Task: estimate the rVV10 result for Bi4 Ge1 S8 Sn1 (space group C2/m).
Answer: formation enthalpy -0.49 eV/atom

Task: estimate the PBEsol result for Cd1 Hg3 Se4 (space group P-42m) (at a (001) biaxial strain of -0.5%).
Answer: calculated energy of the lowest unoccupied state relative to the highest occupied state 0.000 eV

Task: estimate the PBE result for a (001)-oriented hafnium titanate surface (space group P2/c) (5.1 Å thick layer).
Answer: ionization potential 6.11 eV

Q: What does PBE give for the (010) surface of BiSb3Se2Te4 (space group Cm) (4.2 Å film)?
A: The ionization potential is 5.05 eV.

Q: What does SevenNet-l3i5 (machine-learned potential) give for MoFe2B4 (space group Immm)?
A: The cell volume per atom is 8.3 Å³ per atom.
When it is measured, the volume is 8.47 Å³/atom (diffraction).

Task: estimate the PBE result for a neutral Nb vacancy (next to 4 C and 2 O) in C1 Nb2 O1 (space group Imm2) (36-atom host supercell, chemical potentials taken from the elemental phases) (remark: doubtful: it includes the strain energy of another functional's geometry).
Answer: energy of formation 3.54 eV

Q: What does LDA give for a (110)-oriented Nb1 Ru2 Ti1 surface (space group P4/mmm) (8.6 Å thick layer) (remark: doubtful: it includes the strain energy of another functional's geometry)?
A: The E_surf is 2.70 J m-2.

Q: What does r²SCAN give for Nb1 Si8 Ta1 Ti2 V4 (space group Amm2) (remark: doubtful: it includes the strain energy of another functional's geometry)?
A: The mixing energy relative to TiV2NbSi4 and TiV2TaSi4 in the Pmm2 structure is 1.784 meV atom⁻¹.

Q: What does PBEsol give for Hf2TiZrO8 (space group Amm2)?
A: The density is 8.097 g/cm³, the mean distance to the closest neighbouring atom is 2.009 Å, the cell parameter a is 3.530 Å, the b is 7.046 Å, the lattice parameter c is 10.29 Å and the average distance from Hf to its 8 nearest neighbors is 2.211 Å.

Q: What does PBE give for a Hf-on-Sc substitution in Al2 In1 O6 Sc1 (space group R3) (1/4 substitution) (remark: doubtful)?
A: The net spin magnetization integrated over the cell is 0.405 Bohr magnetons and the highest spin moment of any atom is 0.014 Bohr magnetons.

Task: estimate the LDA result for a Sn-on-Hf substitution in Hf2 N4 Nb1 Ta1 (space group P-6m2) (1/8 substitution).
Answer: density of electronic states g(E) within roughly 0.4 eV on either side of the Fermi level 0.338 states/eV per atom

Q: What does PBE give for a (100)-oriented O5 Ti1 W1 surface (space group Pmn21) (3.8 Å thick layer)?
A: The mean distance to the closest neighbouring atom is 1.779 Å, the separation of the film's two opposite outermost atomic planes is 3.144 Å and the shortest interatomic distance d_min is 1.716 Å.

Task: estimate the LDA result for a (010)-oriented Ge1 N4 Si2 surface (space group P21/m) (4.4 Å thick layer) (remark: doubtful: it includes the strain energy of another functional's geometry).
Answer: E_surf 3.01 J m-2

Q: What does MACE-MPA-0 (machine-learned potential) give for a neutral Sn vacancy in tetragonal rutile-type stannic oxide (O-rich chemical potentials, 24 atoms per supercell, biaxial ε∥ = +3% in (001))?
A: The energy of formation is 6.17 eV.

Task: estimate the PET-OMat-S (machine-learned potential) result for a (010)-oriented C1 N2 Nb3 surface (space group Immm) (6.6 Å thick layer).
Answer: E_surf 1.06 J m-2

Task: estimate the PBEsol result for a (001)-oriented rock-salt calcium selenide surface (space group Fm-3m) (5.9 Å thick layer).
Answer: ionization potential 4.93 eV